Simulation summary

compound & space group & system & functional & remark & result & measured \\
\hline
CsCl-type NiMn & - & - & HSE06 & - & mean atomic volume 13.0 Å^3/atom & volume 13.23 Å³/atom (diffraction) \\
Ti5MoAu2 & P-4m2 & - & LDA & - & DOS near E_F (about ±0.2 eV) 0.749 states/eV per atom & - \\
BeCd4SSe4 & R3m & - & r2SCAN+D4+SOC & - & E_form -0.73 eV per atom & - \\
Mo2RuIr5Al4 & I4/mmm & - & r2SCAN & - & a-axis lattice constant 4.085 Å; lattice parameter c 19.84 Å; crystallographic density D_x 13.66 g/cm3; average nearest-neighbor distance ⟨d_NN⟩ 2.594 Å; minimum first-shell distance around Al 2.543 Å; distance from Al to its farthest first-shell neighbor 3.030 Å & - \\
Sr3CaLi2 & P4/mmm & on the lattice of Sr3CaZn2 & PBEsol & - & intrinsic resistivity at 300 K 27.9 μΩ cm & - \\
V4Au & I4/m & - & HSE06 & - & mean atomic volume 13.8 Å^3/atom & - \\
ferroelectric LN & R3c & (11-20) biaxial strain, ε = -1% & HSE06 & - & computed min. direct gap 5.141 eV; strain energy per atom 1.702 meV atom⁻¹; mean in-plane stress σ_∥ (positive = tensile) -2.639 GPa & unstrained LiNbO3 (R3c): smallest direct gap 4.3 eV (single crystal, 298 K, direct transition) \\
LuAlO3 (LuAP) & P2_1/m & - & WC & - & computed min. direct gap 3.904 eV & - \\
PtCo2Al & I-4m2 & - & MACE-MPA-0 (machine-learned potential) & - & mean atomic volume 12.8 Å^3/atom & - \\
NaIrTe2 & P6_3/mmc & +1.5% equibiaxial strain in (0001), other strain components zero & r2SCAN & without LO-TO splitting & maximum zone-center phonon frequency (no LO-TO splitting) 171 1/cm & - \\
LiSrN & P4_2/mmc & - & r2SCAN+rVV10 & - & mean atomic volume 18.0 Å^3/atom & - \\
NaIO3 (sodium iodate) & P6_3 & - & PET-OMat-S (machine-learned potential) & - & mean κ_lat (T = 300 K) 1.160 W/m·K; phonon thermal conductivity perpendicular to the c-axis at 300 K 1.219 W/m·K; lattice thermal conductivity in the c direction at 300 K 1.042 W/m·K; mean phonon thermal conductivity κ_ph at 300 K, excluding phonon-isotope scattering 1.160 W/m·K & - \\